DFT results

We ran LDA on the (001) face of C54 TiSi2 (film thickness 8.6 Å) (remark: doubtful: it includes the strain energy of another functional's geometry) and found that its specific surface energy is 2.29 J/m^2. When a neutral Si interstitial in Si5C3 [P-43m] (32-atom cell, C-rich) is calculated with r2SCAN, the defect formation energy is 3.05 eV. When α-Co [#194] is calculated with PBE, the density of states within about 0.2 eV of the Fermi energy is 0.840 states/eV per atom, the spin polarization near the Fermi level is -62.18 % and the maximum local spin moment is 1.655 μ_B. Experimentally, Co (P63/mmc) has an ordered moment of 1.71 μB (powder, for Co). When HfTi2N3 [C2/c] is calculated with PBE, the computed bandgap is 0.00 eV. When Li4SiGeO6 [Cm] is calculated with MACE-MPA-0 (machine-learned potential), the atomic volume is 10.7 Å3/atom. When the (001) face of tetragonal BaO2 (film thickness 6.8 Å) is calculated with optB86b-vdW, the electron affinity is 1.96 eV. We ran PBE on ordered Mg0.5Zn0.5O [#166] and found that its computed direct gap Eg,dir is 3.042 eV. Experimentally, Mg0.5Zn0.5O (alloy, P63mc) has a band gap of 4.5 eV (film). When a sheet of ordered Hf0.8Zr0.2Se2 [#12] (1L) is calculated with r2SCAN+D3(BJ), the electron affinity is 5.00 eV.